Simulation summary

Within optPBE-vdW, In3GaAl2N6 [P3m1] (-1.2% biaxial strain in the (0001) plane) is found to have a calculated minimum direct band gap of 0.354 eV. CsAsTe2 [R3m] was studied in TPSS, where its calculated minimum direct band gap equals 1.055 eV. Within QSGW, C2H2O4 [P21/c] (at 4 GPa) is found to have a calculated minimum direct band gap of 7.898 eV. Within HSE06, AlGa4PAs4 [R3m] (at 2 GPa) is found to have a calculated minimum direct band gap of 1.879 eV. ordered Si0.5Ge0.5 [P3m1] was studied in GW (G0W0 from PBEsol), where its calculated minimum direct band gap equals 1.296 eV. Within HSE06, Al2PAsO8 [Cmmm] (+2.4% shear strain between [001] and [100]) is found to have a calculated minimum direct band gap of 4.127 eV, a ΔE vs. the undeformed cell of 3.766 meV/atom and a shear stress of 5.962 GPa. cubic BN (+2% uniaxial strain along [001], other dimensions held) was studied in r²SCAN+D3(BJ), where its calculated minimum direct band gap equals 9.405 eV. In experiments on BN (hexagonal (h-BN), P63/mmc), the smallest direct gap is 6.45 eV (film, doped, 300 K, photocurrent excitation spectroscopy). Within DD-r²SCANH, Li2TiF6 [P-31m] (+2.25% shear strain between [0001] and [1-100]) is found to have a calculated minimum direct band gap of 10.01 eV. Within HSE06, NiAs-type BaO (+1.2% uniaxial strain along [1-100]) is found to have a calculated minimum direct band gap of 3.825 eV, a ΔE vs. the undeformed cell of 0.704 meV/atom and a uniaxial stress (tension positive) of 0.926 GPa. When unstrained BaO (NaCl type, Fm-3m) is measured, the smallest direct gap is 3.98 eV (single crystal, 2 K, direct gap at X point). Within PBEsol+D3, cubic BAs [F-43m] (+1.5% uniaxial strain along [001]) is found to have a calculated minimum direct band gap of 3.236 eV. Experimentally, unstrained BAs (zinc blende, F-43m) has a smallest direct gap of 4.12 eV (300 K, spectroscopic ellipsometry). In5GaP4Sb2 [C222] (-0.5% uniaxial strain along [010]) was studied in B1WC, where its calculated minimum direct band gap equals 0.627 eV. K2SrGeCl6 [R3] was studied in GW (G0W0 from HSE06), where its calculated minimum direct band gap equals 6.411 eV.